Crystal & Symmetry & Method & Result & measured \\
\hline
Zn2Hg6SeSTe6 & R3m, #160 & Stillinger-Weber (force field) & elastic constant C$_{44}$ 15.24 GPa; isotropic Poisson ratio (VRH) 0.347; v$_{L}$ (polycrystal) 3.052 km s⁻¹; isotropic aggregate V$_{S}$ 1.479 km s⁻¹; Debye temperature from elastic constants 158.6 K & - \\
Al$_{3}$AsP$_{2}$ & P3m1, No. 156 & PET-OMat-S (machine-learned potential) & elastic constant C$_{44}$ 38.89 GPa; isotropic Poisson ratio (VRH) 0.258; empirically predicted hardness H$_{V}$ 6.664 GPa; v$_{L}$ (polycrystal) 6.988 km s⁻¹; isotropic aggregate V$_{S}$ 3.988 km s⁻¹; Debye temperature from elastic constants 472.9 K & - \\
NaCl-type ZnTe & - & PBEsol & elastic constant C$_{44}$ 19.24 GPa; isotropic Poisson ratio (VRH) 0.323; v$_{L}$ (polycrystal) 3.751 km s⁻¹; isotropic aggregate V$_{S}$ 1.918 km s⁻¹; Debye temperature from elastic constants 226.0 K & ZnTe (F-43m): Poisson's ratio 0.3 (isotropic average of measured elastic constants), longitudinal speed of sound 3.8 km/s (298 K); ZnTe (cubic, F-43m): Debye temperature 225 K (single crystal) \\
TiCo$_{2}$Al & P4/mmm, No. 123 & SevenNet-l3i5 (machine-learned potential) & elastic constant C$_{44}$ 69.64 GPa; isotropic Poisson ratio (VRH) 0.361; v$_{L}$ (polycrystal) 6.435 km s⁻¹; isotropic aggregate V$_{S}$ 2.997 km s⁻¹; Debye temperature from elastic constants 435.9 K & - \\
ThCo$_{2}$H$_{2}$ & P6/mmm, No. 191 & SevenNet-0 (machine-learned potential) & elastic constant C$_{44}$ 18.43 GPa; isotropic Poisson ratio (VRH) 0.418; v$_{L}$ (polycrystal) 4.012 km s⁻¹; isotropic aggregate V$_{S}$ 1.508 km s⁻¹; Debye temperature from elastic constants 224.6 K & - \\
MnVP$_{2}$ & P$\bar{3}$m1, No. 164 & PET-OMat-S (machine-learned potential) & elastic constant C$_{44}$ 201.9 GPa; isotropic Poisson ratio (VRH) 0.237; v$_{L}$ (polycrystal) 6.974 km s⁻¹; isotropic aggregate V$_{S}$ 4.094 km s⁻¹; Debye temperature from elastic constants 577.9 K & - \\
Fe$_{2}$Co$_{3}$Ni & P3m1, No. 156 & MACE-MPA-0 (machine-learned potential) & elastic constant C$_{44}$ 47.32 GPa & - \\
B2 ScAg & - & r²SCAN & elastic constant C$_{44}$ 48.33 GPa; isotropic Poisson ratio (VRH) 0.338; v$_{L}$ (polycrystal) 4.571 km s⁻¹; isotropic aggregate V$_{S}$ 2.264 km s⁻¹; Debye temperature from elastic constants 279.0 K & - \\